Simulation summary

[WC] iridarsenite (IrAs2): hole effective mass m_h* harmonically averaged over directions = 0.490 m0
[PBE+D3(BJ)] ScBi2SbTe6 in #160, -1.2% biaxial strain in the (0001) plane: hole effective mass m_h* harmonically averaged over directions = 0.125 m0, strain energy per atom = 2.073 meV per atom, average in-plane stress (tensile positive) = -0.874 GPa
[PET-OMAD-S (machine-learned potential)] MgLiSn in #216, +2% uniaxial strain along [111]: strain energy per atom = 0.754 meV per atom, longitudinal stress in uniaxial tension (+) or compression (−) = 0.571 GPa
[DFT (PBEsol)] Sn2Ge2P2IBr, sheet, -0.75% biaxial strain in its plane: computed band-gap energy = 0.84 eV
[DFT-LDA] rock salt SnS: Hill-averaged shear modulus G_H = 35.57 GPa, polycrystalline Young's modulus (Hill) = 90.19 GPa, elastic stiffness constant C11 = 165.3 GPa, elastic stiffness constant C12 = 14.37 GPa, elastic stiffness constant C44 = 20.34 GPa, ν (Hill average) = 0.268; vs measured: SnS (Pnma): shear modulus 14.5 GPa (ultrasonic pulse echo), Young's modulus 39.6 GPa (ultrasonic pulse echo), Poisson's ratio 0.37 (ultrasonic pulse echo)
[SCAN] Rh in #225: elastic stiffness constant C44 = 206.0 GPa, ν (Hill average) = 0.255, isotropic aggregate V_P = 6.447 km/s, speed of sound (shear waves, polycrystal) = 3.698 km/s, elastic Debye temperature θ_D = 513.9 K; vs measured: C44 184 GPa (single crystal), Poisson's ratio 0.26 (polycrystal, 295 K), longitudinal speed of sound 6190 m/s (fcc, 293 K), transverse speed of sound 3470 m/s, Debye temperature 500 K (calorimetric, low-temperature heat capacity)
[r2SCAN+D3(BJ)] TiMoS4 in #187, -1.5% biaxial strain in the (0001) plane: mean atomic volume = 18.0 Å^3/atom
[DFT (PBEsol)] CoPtFe in #156: net magnetization = 1.54 μ_B/atom
[DFT (PBE)] Pb2ScTaO6 in #25: electron effective mass = 0.35 m0
[DFT (PBEsol)] WMoRu6 in P-6m2: density of states within about 0.2 eV of the Fermi energy = 0.984 states/eV per atom, Hill-averaged shear modulus G_H = 185.1 GPa, polycrystalline Young's modulus (Hill) = 468.8 GPa, elastic stiffness constant C11 = 565.1 GPa, elastic stiffness constant C12 = 224.0 GPa, elastic stiffness constant C13 = 198.5 GPa
[DFT (PBEsol)] CdSn2O3 in #11, on the lattice of PbSn2O3: computed band-gap energy = 0.00 eV
[DFT-LDA] TaNb3N4 in #187: density of states within about 0.2 eV of the Fermi energy = 0.194 states/eV per atom